Q: What does r2SCAN+D3(BJ) give for CdCl2 (space group R-3m) (+0.75% biaxial strain in the (0001) plane)?
A: The computed electronic band gap is 4.05 eV.
Measurements on unstrained CdCl2 (R-3m) find a band gap of 6.4 eV (single crystal, near-normal-incidence reflectance).